{"compound": "Ga3AlAs4", "space_group": "P-4m2", "system": "+2% biaxial strain in the (001) plane, other dimensions held", "method": "r2SCAN+D3(BJ)", "lowest optical phonon at the zone centre (negative if imaginary) [cm⁻¹]": 72.37}
{"compound": "wurtzite MgTe", "space_group": "P6_3mc", "method": "PBEsol", "lowest optical phonon at the zone centre (negative if imaginary) [cm⁻¹]": 36.35, "mean electronic relative permittivity": 5.574}
{"compound": "CdS4Y2 thiospinel", "system": "+3% biaxial strain in the (001) plane", "method": "r²SCAN", "lowest optical phonon at the zone centre (negative if imaginary) [cm⁻¹]": 58.06, "mean electronic relative permittivity": 5.526, "long-wavelength refractive index (mean over directions)": 2.351}
{"compound": "cubic perovskite F3RbZn", "space_group": "Pm-3m", "method": "r2SCAN+D3(BJ)", "lowest optical phonon at the zone centre (negative if imaginary) [cm⁻¹]": 127.5, "mean electronic relative permittivity": 2.402, "long-wavelength refractive index (mean over directions)": 1.550, "birefringence (extraordinary less ordinary index)": 0.000, "experiment": "refractive index = 1.508 (powder, at 589 nm, grain immersion)"}
{"compound": "CaCdS3Zn", "space_group": "P3m1", "system": "+1% biaxial strain in the (0001) plane", "method": "PBE", "lowest optical phonon at the zone centre (negative if imaginary) [cm⁻¹]": 35.52, "mean electronic relative permittivity": 5.253, "long-wavelength refractive index (mean over directions)": 2.292}
{"compound": "Ga2Al4PAs5", "space_group": "P3m1", "method": "MACE-MPA-0 (machine-learned potential)", "lowest optical phonon at the zone centre (negative if imaginary) [cm⁻¹]": 39.89}
{"compound": "ordered RuSn0.25Si0.75", "space_group": "R3", "method": "PET-OMAD-S (machine-learned potential)", "lowest optical phonon at the zone centre (negative if imaginary) [cm⁻¹]": 130.9}
{"compound": "ordered Hf0.5Ti0.5O2", "space_group": "Pc", "method": "PET-OMat-S (machine-learned potential)", "lowest optical phonon at the zone centre (negative if imaginary) [cm⁻¹]": 120.8}
{"compound": "cubic O2Zr", "space_group": "Fm-3m", "method": "PBE", "lowest optical phonon at the zone centre (negative if imaginary) [cm⁻¹]": 219.7}
{"compound": "osbornite (NTi)", "system": "+3% uniaxial strain along [001], other dimensions held", "method": "GFN1-xTB (tight binding)", "lowest optical phonon at the zone centre (negative if imaginary) [cm⁻¹]": 214.8}
{"compound": "Al2BaHfO6", "space_group": "P4/mmm", "system": "at 20 GPa", "method": "PBEsol", "lowest optical phonon at the zone centre (negative if imaginary) [cm⁻¹]": -201.3}
{"compound": "AsGaInP", "space_group": "P3m1", "method": "GFN1-xTB (tight binding)", "lowest optical phonon at the zone centre (negative if imaginary) [cm⁻¹]": 38.50}
{"compound": "CdP2Si chalcopyrite", "method": "PBEsol", "lowest optical phonon at the zone centre (negative if imaginary) [cm⁻¹]": 63.94}
{"compound": "CaPb3I8", "system": "sheet", "method": "PET-MAD-S 1.6 (machine-learned potential)", "lowest optical phonon at the zone centre (negative if imaginary) [cm⁻¹]": 26.27}
{"compound": "AsBaNiO6Sr", "space_group": "F-43m", "method": "MACE-MPA-0 (machine-learned potential)", "lowest optical phonon at the zone centre (negative if imaginary) [cm⁻¹]": 59.09}
{"compound": "zinc blende Si0.5Sn0.5", "system": "-1% uniaxial strain along [111]", "method": "PBE", "lowest optical phonon at the zone centre (negative if imaginary) [cm⁻¹]": 335.2}
{"compound": "Sr2HfPbO6", "space_group": "P4/m", "method": "MACE-MPA-0 (machine-learned potential)", "lowest optical phonon at the zone centre (negative if imaginary) [cm⁻¹]": -44.63}
{"compound": "BaO6SrTi2", "space_group": "Amm2", "method": "r²SCAN", "lowest optical phonon at the zone centre (negative if imaginary) [cm⁻¹]": -64.42}
{"compound": "delta-NW", "space_group": "P-6m2", "method": "r²SCAN", "lowest optical phonon at the zone centre (negative if imaginary) [cm⁻¹]": 469.9}
{"compound": "SbScSe2Te", "system": "two-dimensional structure, +2% biaxial strain in its plane", "method": "PET-OMat-S+D3(BJ) (machine-learned potential)", "lowest optical phonon at the zone centre (negative if imaginary) [cm⁻¹]": 50.11}
{"compound": "In2CS", "space_group": "R3m", "method": "PBEsol", "lowest optical phonon at the zone centre (negative if imaginary) [cm⁻¹]": 65.97}
{"compound": "N2Rb", "space_group": "I4/mmm", "method": "PET-OMAD-S (machine-learned potential)", "lowest optical phonon at the zone centre (negative if imaginary) [cm⁻¹]": 143.2}
{"compound": "MoSSe", "system": "two-dimensional structure, -1% biaxial strain in its plane", "method": "Stillinger-Weber (force field)", "lowest optical phonon at the zone centre (negative if imaginary) [cm⁻¹]": 202.0}
{"compound": "BrClLiNa", "space_group": "R3m", "method": "PBE", "lowest optical phonon at the zone centre (negative if imaginary) [cm⁻¹]": 78.76, "mean electronic relative permittivity": 2.900, "long-wavelength refractive index (mean over directions)": 1.703, "birefringence (extraordinary less ordinary index)": -0.009}
{"compound": "SnTe2Zn", "space_group": "P-4m2", "method": "PBEsol", "lowest optical phonon at the zone centre (negative if imaginary) [cm⁻¹]": 28.28}
{"compound": "Mg3S6W", "space_group": "Fm-3m", "method": "PET-MAD-S 1.6 (machine-learned potential)", "lowest optical phonon at the zone centre (negative if imaginary) [cm⁻¹]": -215.0}
{"compound": "Ni2MnGe", "space_group": "Fm-3m", "system": "on the lattice of Ni2MnSn", "method": "PBE", "lowest optical phonon at the zone centre (negative if imaginary) [cm⁻¹]": 76.04}
{"compound": "ordered Hf0.25Zr0.75Si", "space_group": "Pmmm", "method": "PET-OMAD-S (machine-learned potential)", "lowest optical phonon at the zone centre (negative if imaginary) [cm⁻¹]": -59.10}
{"compound": "ordered ZnS0.5Te0.5", "space_group": "P3m1", "method": "PET-OMat-S (machine-learned potential)", "lowest optical phonon at the zone centre (negative if imaginary) [cm⁻¹]": 41.95}
{"compound": "ordered AlSb0.75As0.25", "space_group": "Amm2", "method": "PET-OMAD-S (machine-learned potential)", "lowest optical phonon at the zone centre (negative if imaginary) [cm⁻¹]": 50.00}
{"compound": "Au2Th", "space_group": "P6/mmm", "system": "at 1.5 GPa", "method": "SevenNet-0 (machine-learned potential)", "lowest optical phonon at the zone centre (negative if imaginary) [cm⁻¹]": 42.13}
{"compound": "CuHfLi2NaSe4", "space_group": "P-42m", "method": "PET-OMat-S (machine-learned potential)", "lowest optical phonon at the zone centre (negative if imaginary) [cm⁻¹]": 61.64}